Simulation summary

PBEsol run on MoSi2-type Cr2Al, (100) slab, 4.4 Å thick (remark: doubtful) finished: E_surf = 3.30 J/m^2
LDA (VWN) run on RuRh3 (Pm-3m) (remark: doubtful: it includes the strain energy of another functional's geometry) finished: mixing energy relative to Ru and Rh in the Fm-3m structure = 4.136 meV/atom
PBE run on HfNb2Zr3C3N3 (P31m, no. 157), (10-10) slab, 14.3 Å thick finished: electronic DOS in a window of about ±0.2 eV centered on the Fermi energy = 0.388 states/eV per atom
PBEsol run on Mg2GeSiO6 (R3, no. 146), neutral Ge-on-Si antisite, 40-atom supercell, elemental reference states (remark: doubtful) finished: ΔEf = 3.09 eV
PBEsol run on L21 Co2FeAl finished: total magnetic moment per atom = 1.23 Bohr magnetons per atom; vs measured: saturation moment per atom 1.24 μB (bulk)
PBEsol run on ζ′-Au5Sn, Sb-on-Sn substitution, 1 in every 4 substituted finished: unit-cell parameter a = 5.082 angstrom, c-axis length = 14.41 angstrom, mean dopant-site bond length (CN = 12) = 2.952 angstrom, volumetric strain based on volume per atom = 0.327 %
PBEsol run on YHfC4 (Pmmm), Ca substituting for Y, 16.7% Ca finished: unit-cell parameter a = 2.723 angstrom, b = 3.627 angstrom, c-axis length = 6.148 angstrom, mean dopant-site bond length (CN = 14) = 2.788 angstrom, volumetric strain based on volume per atom = 0.334 %
PBEsol run on ZrV2W3Si3 (Amm2, no. 38) finished: volume per atom = 14.8 A^3/atom
PBE+D3 run on In3GaSe2S2 (Pm, no. 6) (remark: doubtful: it includes the strain energy of another functional's geometry) finished: ΔH_mix relative to In3GaSe4 (Pm) and In3GaS4 (Pm) = 6.273 meV/atom
vdW-DF-cx run on Al7P3Sb2As2 (P1) (remark: doubtful: it includes the strain energy of another functional's geometry) finished: E_f = -0.42 eV per atom
PET-MAD-S 1.6 (machine-learned potential) run on In3P2As (I4/mmm) finished: softest optical mode frequency at q = 0 (negative if unstable) = 45.30 1/cm
SevenNet-l3i5 (machine-learned potential) run on Ti (P6/mmm) finished: volume per atom = 17.0 A^3/atom; vs measured: Ti (P63/mmc): volume 17.64 Å³/atom (diffraction)
PBEsol run on CrMnTe2 (P-3m1, no. 164), (10-10) slab, 10.6 Å thick finished: electronic DOS in a window of about ±0.2 eV centered on the Fermi energy = 0.569 states/eV per atom, spin polarization near EF = -1.05 %, largest local magnetic moment (spin contribution) = 3.772 μ_B
SevenNet-0+D3(BJ) (machine-learned potential) run on CaIn2P2 (P63/mmc, no. 194), (11-20) slab, 4.0 Å thick finished: E_surf = 0.84 J/m^2
rVV10 run on Hf2S3Se (Cm), sheet, 3 layers finished: ionization potential (IP) = 6.12 eV
r2SCAN run on ordered Hf0.5Ti0.5O2 (Pmn21, no. 31), Sb-on-Ti substitution, 1 in every 4 substituted (remark: doubtful: it includes the strain energy of another functional's geometry) finished: substitutional energy = 6.57 eV